DFT results

rigid-ion Morse (force field) predicts that rhombohedral BaTiO3 (R3m) (remark: doubtful) has a volume of 12.8 Å³/atom. Measurements on it find a volume of 12.85 Å³/atom (diffraction).

PBE+U gives NaNiMn3O8 (Cm) a volume of 10.8 Å³/atom.

DFT (PBE) predicts that InGaPSb (Pmm2) has an energy of formation of -0.16 eV/atom.

EAM (force field) predicts that TaMoCo3Ni3 (Pm) (remark: without LO-TO splitting) has a top optical phonon of 303 cm-1.

PET-MAD-S 1.6+D3(BJ) (machine-learned potential) predicts that ordered CdSe0.5Te0.5 (P-4m2) has an energy of formation of -0.63 eV/atom.

r2SCAN meta-GGA gives ordered In0.5Ga0.5N (P3m1) (+1.5% biaxial strain in the (0001) plane, other dimensions held) (remark: without LO-TO splitting) a top optical phonon of 638 cm-1.

DFT (PBE) predicts that CdHg4Te5 (I-4m2) has a volume of 36.9 Å³/atom.

rigid-ion Morse (force field) gives Zn2SnSiO6 (R3) (+2% biaxial strain in the (0001) plane) a volume of 10.4 Å³/atom.

GFN1-xTB (tight binding) predicts that zinc-blende aluminium arsenide (F-43m) (-1.6% biaxial strain in the (110) plane) has a volume of 21.3 Å³/atom. Experimentally, unstrained AlAs (F-43m) has a volume of 22.67 Å³/atom (diffraction).

r2SCAN meta-GGA gives Na2PtO2 (Immm) (+1% uniaxial strain along [001]) a static permittivity of 8.2.

PET-OMAD-S (machine-learned potential) predicts that WMo2 (P-3m1) (+2.4% uniaxial strain along [0001]) has a lowest optical phonon at the zone centre (negative if imaginary) of 178.1 cm⁻¹.

DFT (PBE) predicts that cubic tungstia has a computed band gap of 0.59 eV. Measurements on WO3 (P21/c) find a band gap of 2.7 eV.

Stillinger-Weber (force field) gives HgZnS2 (R3m) (+3% biaxial strain in the (0001) plane) a volume of 23.0 Å³/atom.

SevenNet-l3i5 (machine-learned potential) gives RuWO5 (Amm2) a lowest optical phonon at the zone centre (negative if imaginary) of 81.62 cm⁻¹.

MACE-MPA-0 (machine-learned potential) predicts that IrNi3Si4 (R3) has an elastic constant C44 of 63.46 GPa, a Poisson's ratio (Hill average) of 0.357, a longitudinal speed of sound in a polycrystal of 5.742 km/s, a transverse speed of sound in a polycrystal of 2.710 km/s and an elastic Debye temperature of 398.3 K.

DFT (PBE) predicts that NiB2C2 (Pnnm) has an energy of formation of 0.18 eV/atom.